Computed values

Ni8CrGe7Te8O48 (P1) was studied in r²SCAN+U, where its incompressibility equals 162 GPa.
BaBiInS4 (Pnma) was studied in r²SCAN+rVV10, where its incompressibility equals 65 GPa.
Be2SnSiAs4 (Pc) was studied in r²SCAN+rVV10, where its incompressibility equals 77 GPa.
K3NaZn12O14 (Pm) was studied in r²SCAN+rVV10, where its incompressibility equals 82 GPa.
Within r²SCAN, Mg4Zr5 (P6_3mc) is found to have an incompressibility of 65 GPa.
Within r²SCAN, BiAsO3 (P2_12_12_1) is found to have an incompressibility of 42 GPa.
(H2S)2(As4S4) (P-1) was studied in r²SCAN+rVV10, where its incompressibility equals 10 GPa.
Cd4TeSe3 (P-43m) was studied in r²SCAN+rVV10, where its incompressibility equals 51 GPa.
CaNiAs2 (Cmcm) was studied in r²SCAN, where its incompressibility equals 85 GPa.
CuBe3AlO5 (R3m) was studied in r²SCAN, where its incompressibility equals 210 GPa.
Within r²SCAN, Hf4NbC4N (Imm2) is found to have an incompressibility of 265 GPa.
Within r²SCAN, TiGe2O6 (Pnnm) is found to have an incompressibility of 244 GPa.
Within r²SCAN, Ba3PtZrSe2S4 (Cc) is found to have an incompressibility of 40 GPa.
TaGaSn (P4/nmm) was studied in r²SCAN, where its incompressibility equals 125 GPa.
Within r²SCAN, Mg3Ni5Pt (P6322) is found to have an incompressibility of 142 GPa.
RuZnSn (Cmcm) was studied in r²SCAN, where its incompressibility equals 150 GPa.
MgCdSeS (P3m1) was studied in r²SCAN+rVV10, where its incompressibility equals 56 GPa.
Li3Ni2 (R-3m) was studied in GGA-PBEsol, where its incompressibility equals 54 GPa.
CoMn7O8 (F-43m) was studied in r²SCAN, where its incompressibility equals 124 GPa.
Co3CuSi4 (R3) was studied in r²SCAN, where its incompressibility equals 221 GPa.
VO(AsO4) (P4/n) was studied in r²SCAN+D4, where its incompressibility equals 46 GPa.
Within r²SCAN, Hf6Tl4B3 (P-3m1) is found to have an incompressibility of 101 GPa.
Hf2V2WO12 (Pbcn) was studied in r²SCAN, where its incompressibility equals 49 GPa.
Within r²SCAN, Fe4BP2 (I4/mcm) is found to have an incompressibility of 146 GPa.
Within r²SCAN, TaNiSi (F-43m) is found to have an incompressibility of 203 GPa.
Cs2Sc9Te12 (P-31m) was studied in r²SCAN, where its incompressibility equals 35 GPa.
CrTaO4 (I4_1md) was studied in r²SCAN+rVV10, where its incompressibility equals 240 GPa. Experiment gives CrTaO4 (alloy, P42/mnm) a bulk modulus of 181 GPa.
Sc4TeSe4 (I4/m) was studied in r²SCAN, where its incompressibility equals 67 GPa.
Hf2ZrCN2 (P4/nmm) was studied in r²SCAN, where its incompressibility equals 263 GPa.
Within r²SCAN, KBa2HfTaO7 (P4/mmm) is found to have an incompressibility of 119 GPa.
Within r²SCAN, Nb3Mo7 (C2/m) is found to have an incompressibility of 243 GPa.
Within r²SCAN, HfPt5Ga (P4/mmm) is found to have an incompressibility of 216 GPa.